DFT results

| formula | symmetry | system | functional | result | observed |
|---|---|---|---|---|---|
| wurtzite GaP | P63mc | - | PET-MAD-S 1.6 (machine-learned potential) | average volume per atom 20.2 Å³/atom | GaP (F-43m): volume = 20.24 Å³/atom (diffraction) |
| Ba3FeBi2O9 | P-3m1, no. 164 | pressure: 6 GPa | PBEsol | average volume per atom 14.1 Å³/atom | - |
| LaAu4ZnIn | I-4m2 | - | LDA | average volume per atom 18.9 Å³/atom | - |
| YZn2GaAl | Imm2 | - | r2SCAN | electron-phonon coupling parameter 0.205; conduction-electron mean free path at room temperature 19.08 nm | - |